CsSbTe2 (space group R-3m, rhombohedral) | DFT (PBE) | formation energy with respect to competing phases: 14 meV/atom
K2PdAs (space group Cmcm) | DFT (PBEsol) | formation energy from the elements: -0.37 eV/atom
PtTl2 (space group I4/mcm, tetragonal) | DFT (PBEsol) | formation energy from the elements: -0.08 eV/atom
BeB2 (space group P6_3mc, hexagonal) | r2SCAN meta-GGA | volume per atom: 7.6 Å^3/atom
NbO2Br (space group P4/nmm, tetragonal) | r²SCAN+rVV10 | conduction-band density of states effective mass: 1.23 m_e | effective electron mass m_n* in the direction of lowest mass: 0.29 m_e | energy of the next band above the CBM at the same k-point, relative to the CBM: 0.64 eV | hole density-of-states effective mass: 3.75 m_e | effective hole mass m_h* along the direction of smallest mass: 1.02 m_e | energy separation between the highest and second-highest valence bands at the VBM k-point: 1.31 eV
Li6Zr2O7 (space group C2/c) | r2SCAN meta-GGA | volume per atom: 10.4 Å^3/atom [experiment: volume 10.46 Å³/atom (diffraction)]
RbNbO3 (space group C2/m, monoclinic) | r2SCAN meta-GGA | volume per atom: 16.7 Å^3/atom [experiment: RbNbO3 (P-1): volume 17.24 Å³/atom (diffraction)]
SrNiSi3 (space group I4mm, tetragonal) | DFT (PBEsol) | ρ_ph(300 K) along the most conductive axis: 14.91 μΩ·cm | resistivity anisotropy ρ_max/ρ_min: 1.97 | 300 K nanowire resistivity for a square cross section 8 nm on a side: 26.9 μΩ·cm | phonon-limited resistivity–density product at 300 K: 80.2 μΩ cm g/cm³
K2CuCl3 (space group Pnma, orthorhombic) | r²SCAN+rVV10 | formation energy from the elements: -1.74 eV/atom
MgBeIn2Te5 (space group P1, triclinic) | r2SCAN meta-GGA | computed E_g (direct): 1.68 eV
Zr2Te (space group P4/nmm, tetragonal) | r²SCAN+D4 | net spin moment: 0.00 Bohr magnetons per atom
ThTaN3 (space group R3c, rhombohedral) | r2SCAN meta-GGA | density: 11.39 g/cc | formation energy with respect to competing phases: 12 meV/atom | energy of cohesion: 7.35 eV/atom